Simulation summary

At the LDA level, Sb_Ti in C15 TiCr₂ (with 25% antimony) shows an electronic DOS in a window of about ±0.4 eV centered on the Fermi energy of 0.710 states/eV per atom.
At the HSE06+D3(BJ) level, a neutral Se-on-Mo antisite (next to 6 S) in Mo2V2S5Se3 (Pm) (24-atom cell) shows an electronic DOS in a window of about ±0.4 eV centered on the Fermi energy of 0.275 states/eV per atom.
At the PBEsol level, Sr₂Zn₄AlSn₃ (P4̄m2) (remark: doubtful) shows an electronic DOS in a window of about ±0.4 eV centered on the Fermi energy of 0.224 states/eV per atom.
At the HSE06 level, Ru₃CuAl₄ (P4/mmm) shows an electronic DOS in a window of about ±0.4 eV centered on the Fermi energy of 0.261 states/eV per atom.
According to r2SCAN+SOC, Zr_Hf in HfSb₂ (I4/mcm) (1-in-8 replacement) has an electronic DOS in a window of about ±0.4 eV centered on the Fermi energy of 0.285 states/eV per atom.
At the r2SCAN level, V_Zn⁰ (next to 4 Hf and 4 Zn) in HfPdZn₂ (F4̄3m) (periodic cell with 32 atoms) shows an electronic DOS in a window of about ±0.4 eV centered on the Fermi energy of 0.446 states/eV per atom.
At the optB88-vdW level, IrPd5 (Amm2) shows an electronic DOS in a window of about ±0.4 eV centered on the Fermi energy of 1.756 states/eV per atom.
At the LDA level, Ni2Ge (P63/mmc) shows an electronic DOS in a window of about ±0.4 eV centered on the Fermi energy of 0.575 states/eV per atom.
According to r2SCAN, V_Pd⁰ (next to 1 Co and 11 Pd) in CoPd₈ (I4/mmm) (periodic cell with 27 atoms) has an electronic DOS in a window of about ±0.4 eV centered on the Fermi energy of 1.067 states/eV per atom, a spin polarization near E_F of -29.56 % and a maximum local spin moment of 2.390 μ_B.
At the r2SCAN+rVV10+SOC level, Cᵢ⁰ in SrAgSi (P6₃/mmc) (periodic cell with 24 atoms) shows an electronic DOS in a window of about ±0.4 eV centered on the Fermi energy of 0.578 states/eV per atom.
According to PBEsol, C_O (2-fold site) in Ba₅V₅O₁₄ (P3̄m1) (1-in-14 replacement) has an electronic DOS in a window of about ±0.4 eV centered on the Fermi energy of 0.334 states/eV per atom, a spin polarization near E_F of 60.78 %, a cell spin magnetic moment of 3 μ_B and a maximum local spin moment of 1.092 μ_B.
Measurements on Co (P63/mmc) find an ordered moment of 1.71 μB (powder, for Co). At the r2SCAN level, hcp Co (P6₃/mmc) shows an electronic DOS in a window of about ±0.4 eV centered on the Fermi energy of 0.813 states/eV per atom, a spin polarization near E_F of -68.16 % and a maximum local spin moment of 1.738 μ_B.
At the r2SCAN level, CaLaPdCu (Pm) shows an electronic DOS in a window of about ±0.4 eV centered on the Fermi energy of 0.645 states/eV per atom, a G_VRH of 19.34 GPa, a Hill-averaged Young's modulus of 51.75 GPa, a ν_H of 0.338, a polycrystalline longitudinal elastic wave velocity v_l of 3.654 km/s and an isotropic aggregate V_S of 1.809 km/s.
At the MS-PBEl level, Cl substituting for S in Zr3S (Cmcm) (1 in 6) shows an electronic DOS in a window of about ±0.4 eV centered on the Fermi energy of 0.699 states/eV per atom.
According to HSE06, Vac_C⁰ (next to 5 Ta and 1 Ti) in Ta₃TiVC₅ (I4mm) (periodic cell with 50 atoms) has an electronic DOS in a window of about ±0.4 eV centered on the Fermi energy of 0.296 states/eV per atom.
At the HSE06 level, Cd_Ti in TiPd₂ (I4/mmm) (with 11.1% cadmium) shows an electronic DOS in a window of about ±0.4 eV centered on the Fermi energy of 0.453 states/eV per atom.
At the LDA level, V_Ni⁰ in MnNi₂Al₄ (R3̄m) (periodic cell with 28 atoms) shows an electronic DOS in a window of about ±0.4 eV centered on the Fermi energy of 0.603 states/eV per atom, a spin polarization near E_F of -46.19 %, a cell spin magnetic moment of 6.967 μ_B and a maximum local spin moment of 2.126 μ_B.
According to r2SCAN+SOC, Bi substituting for Hf (4-fold site) in Hf3Ge2 (P4/mbm) (1 in 18) has an electronic DOS in a window of about ±0.4 eV centered on the Fermi energy of 0.523 states/eV per atom.
At the TM level, As_Sb⁰ (site 1 of 3) in In₃AlAsSb₃ (P3m1) (periodic cell with 32 atoms) shows an electronic DOS in a window of about ±0.4 eV centered on the Fermi energy of 0.058 states/eV per atom.
At the r2SCAN+rVV10 level, Ga_In in Pd₂InO₄ (C2/c) (1-in-4 replacement) shows an electronic DOS in a window of about ±0.4 eV centered on the Fermi energy of 0.293 states/eV per atom.
According to PBEsol, Sn_Si (site 6 of 6) in Si₂CGe (Pmm2) (1-in-24 replacement) has an electronic DOS in a window of about ±0.4 eV centered on the Fermi energy of 0.183 states/eV per atom.
At the r2SCAN level, Hᵢ⁰ in Fe₂Pd₇ (Fmmm) (periodic cell with 27 atoms) shows an electronic DOS in a window of about ±0.4 eV centered on the Fermi energy of 0.615 states/eV per atom, a spin polarization near E_F of -52.89 %, a cell spin magnetic moment of 27.09 μ_B and a maximum local spin moment of 3.568 μ_B.
According to PBEsol, Zr_V in Nb₂VW (P4/mmm) (1-in-8 replacement) (remark: not the ground state; doubtful) has an electronic DOS in a window of about ±0.4 eV centered on the Fermi energy of 1.188 states/eV per atom.
According to HSE06, Co substituting for Nb (5-fold site) in γ-Nb4N3 (I4/mmm) (1 in 20) has an electronic DOS in a window of about ±0.4 eV centered on the Fermi energy of 0.305 states/eV per atom, a spin polarization near E_F of 1.01 %, a cell spin magnetic moment of 2.194 μ_B and a maximum local spin moment of 2.092 μ_B.